DFT results

calcium aluminum hafnium oxide (Ca$_{2}$Al$_{2}$Hf$_{2}$O$_{9}$) (No. 60), point defect Hf$_\text{Al}$ by hybrid DFT (HSE06) -> charge-state transition level (0/1+) referenced to the VBM 5.86 eV, charge-state transition level (0/1+) under the CBM 0.99 eV, charge-state transition level (1-/0) referenced to the VBM 5.88 eV, charge-state transition level (1-/0) under the CBM 0.97 eV, charge-state transition level (2-/1-) referenced to the VBM 6.19 eV, charge-state transition level (2-/1-) under the CBM 0.65 eV
AsBePSn (010) (No. 9), top layer P, then Be by DFT (r2SCAN) -> perpendicular relaxation of the outermost phosphorus atoms away from the slab's central plane 0.03 Å
ScAsO4 (Cmcm), (112) surface, ending in O over O, from the bulk band edges by DFT (r2SCAN) -> ionization potential 7.72 eV
double perovskite Cl$_{6}$Cs$_{2}$ErNa, point defect Vac$_\text{Cl}$ by r2SCAN+rVV10 with HSE06 band edges -> zero-phonon line energy E$_{ZPL}$ for capture of a hole by the defect with charge 0 4.93 eV, lattice relaxation energy for hole capture by the 0 charge state 1.14 eV, average phonon energy for hole capture in charge state 0 19 meV, lower bound on the electron–phonon coupling strength (Huang–Rhys S) for hole capture at defect charge 0 59.6, classical hole capture barrier (q = 0) 3.15 eV, E$_{em}$ (radiative h⁺ capture, initial charge 0) 3.79 eV
Ag2Ga2Te3S (C2), (110) surface, ending in Ag over Te, from the bulk band edges by hybrid DFT (HSE06) -> ionization potential 5.32 eV
intermetallic Ca$_{3}$Pd$_{2}$ (11$\bar{2}$6) (No. 148), top layer Ca$_{3}$Pd, then Ca$_{3}$Pd$_{4}$ by DFT (r2SCAN) -> perpendicular relaxation of the outermost palladium atoms away from the slab's central plane -0.37 Å
orthorhombic silicon disulfide, self-trapped electron polaron by r2SCAN+rVV10 (remark: no self-trapped carrier was found) -> trapping energy 0.00 eV
monoclinic HfO2 (P21/c), Nb on Hf's site by hybrid DFT (HSE06) (remark: shallow levels aren't counted) -> max. stable charge state 1 e, minimum stable defect charge q -1 e
ilmenite-type calcium tin oxide (01$\bar{1}$2), top layer O, then O and Ca, from the bulk band edges by hybrid DFT (HSE06) -> ionization potential 6.89 eV [experiment: CaSnO3 (Pnma): ionisation energy 8.207 eV (film, 17 nm, in situ UPS)]
lanthanum bismuth sulfide (La$_{4}$Bi$_{2}$S$_{9}$) (No. 62), point defect Bi$_\text{S}$, site 4c at 0.44 0.25 0.21, in the growth that favours it most by r2SCAN+rVV10 with HSE06 band edges (remark: further charges may be stable) -> formation energy (E$_{F}$ = E$_{g}$/2) 1.84 eV
barium scandium oxide (Ba$_{3}$Sc$_{4}$O$_{9}$) (No. 166), point defect H$_\text{i}$ by hybrid DFT (HSE06) -> charge-state transition level (1-/1+) referenced to the VBM 3.10 eV, charge-state transition level (1-/1+) under the CBM 1.85 eV
silver magnesium gallium sulfide (AgMg$_{2}$GaS$_{4}$) (No. 121), point defect H$_\text{i}$ by r2SCAN with HSE06 band edges -> charge-state transition level (1-/1+) referenced to the VBM 2.17 eV, charge-state transition level (1-/1+) under the CBM 1.10 eV
tetragonal BaTiO3 (P4mm) by DFT (r2SCAN) -> mean atomic volume 13.0 Å^3/atom [experiment: volume 12.86 Å³/atom (diffraction)]
Ni1.167Zn1.833V2O8 (Cmce), random alloy by r2SCAN+U -> average Ni–O bond length 2.06 Å, average Zn–O bond length 2.09 Å
calcium hafnium zirconium nitride (Ca$_{3}$HfZr$_{2}$N$_{6}$) (No. 12), (100) surface, top layer N, then CaZr, N, N and CaHf, from the bulk band edges by hybrid DFT (HSE06) -> electron affinity (EA) 2.41 eV
zirconium manganese silicide (ZrMnSi$_{2}$) (No. 71), (103) surface, top layer half a layer of ZrSi$_{2}$, then half a layer of Mn, half a layer of ZrSi$_{2}$ and 2 Si by DFT (r2SCAN) -> specific surface energy 1.82 J/m2
Sc$_{0.5}$Ti$_{0.5}$Au$_{4}$ (No. 87), random solid solution by DFT (r2SCAN) -> mixing energy -6.1 meV/atom, ΔH$_{mix}$/[x(1 − x)] -0.122 eV per shared site, net spin magnetic moment per atom 0.00 Bohr magnetons per atom, density 16.02 g/cm^3, relative volume of mixing ΔV$_{mix}$/V$_{Vegard}$ -0.3 %
Si3N4, La migration by the interstitial mechanism, β-phase, charge +3 by CCSD(T) embedded in RPA+ (remark: this method missed its lab check) -> energy barrier to migration along [0 0 1] 0.35 eV
Al4C2SeS (I-4), C vacancy, site 2a at 0 0 0 by r2SCAN with HSE06 band edges (remark: further charges may be stable) -> charge-state transition level (1+/2+) referenced to the VBM 1.20 eV, charge-state transition level (1+/2+) under the CBM 1.08 eV, charge-state transition level (0/1+) referenced to the VBM 1.63 eV, charge-state transition level (0/1+) under the CBM 0.66 eV
melilite-type Ba$_{2}$Ge$_{2}$MgO$_{7}$, point defect N$_\text{O}$, site 2c at 0 0.5 0.84 by hybrid DFT (HSE06) -> charge-state transition level (0/1+) referenced to the VBM 0.73 eV, charge-state transition level (0/1+) under the CBM 4.79 eV, charge-state transition level (1-/0) referenced to the VBM 2.43 eV, charge-state transition level (1-/0) under the CBM 3.08 eV
barium silicide (Ba$_{5}$Si$_{3}$) (No. 130), (001) surface, top layer Si, then 4 Ba by DFT (r2SCAN) -> specific surface energy 0.53 J/m2
carbon (110) (No. 227), top layer C, then C, from the bulk band edges by hybrid DFT (HSE06) -> ionization potential 6.85 eV [experiment: C (diamond, Fd-3m): ionisation energy 6.02 eV (single crystal, photoelectric threshold, type IIb, photoemission)]
LiNbO3-type zinc metastannate, point defect F$_\text{O}$ by r2SCAN with HSE06 band edges -> charge-state transition level (0/1+) referenced to the VBM 3.13 eV, charge-state transition level (0/1+) under the CBM 0.01 eV
titanium tin oxide (TiSn$_{7}$O$_{16}$) (No. 71) by DFT (r2SCAN) -> mean atomic volume 11.9 Å^3/atom
niobium arsenide (001) (No. 109), top layer As, then Nb and, on the other side, top layer Nb, then As by DFT (r2SCAN) -> average surface energy of the two slab faces 2.12 J/m2, average isotropic surface stress (positive = tensile) 1.2 N/m
intermetallic TiRhIrZn (111) (No. 216), top layer Ti, then Ir and, on the other side, top layer Rh, then Zn by DFT (r2SCAN) -> average surface energy of the two slab faces 2.65 J/m2, average isotropic surface stress (positive = tensile) 1.0 N/m
disilicon dinitride oxide (No. 36), (F$_\text{O}$ + F$_\text{O}$) complex by hybrid DFT (HSE06) -> metastable charge-state transition level (2-/1-) referenced to the VBM 3.95 eV, metastable charge-state transition level (2-/1-) under the CBM 2.66 eV
calcium cobalt nickel silicide (CaCoNiSi$_{2}$) (No. 119), (001) surface, top layer half a layer of Ca, then Si by DFT (r2SCAN) -> site-projected magnetic moment of the outermost Co atoms 0.96 μ_B
silver hafnium telluride (Ag$_{2}$HfTe$_{3}$) (No. 12), (100) surface, top layer Ag, then Te, from the bulk band edges by r2SCAN+rVV10 -> ionization potential 4.71 eV
inverse spinel zinc orthostannate (No. 74), point defect Co$_\text{Sn}$, in the growth that favours it most by r2SCAN with HSE06 band edges -> formation energy (charge +1, Fermi level at VBM) 0.41 eV, formation energy (charge 0, Fermi level at VBM) 1.12 eV, formation energy (charge -1, Fermi level at VBM) 2.79 eV, formation energy (charge -2, Fermi level at VBM) 5.90 eV
magnesium tantalum oxide (Mg$_{3}$Ta$_{2}$O$_{8}$) (No. 15), (010) surface, top layer 2 Mg, then 2 O, from the bulk band edges by hybrid DFT (HSE06) -> electron affinity (EA) 1.71 eV
α-quartz silicon dioxide (No. 154), (P$_\text{Si}$ + F$_\text{i}$) complex by PBE0 (remark: F_i can rearrange into a lower defect) -> association energy (P$_\text{Si}^{1+}$ + F$_\text{i}^{0}$ -> (P$_\text{Si}$–F$_\text{i}$)$^{1+}$, positive if bound) 0.03 eV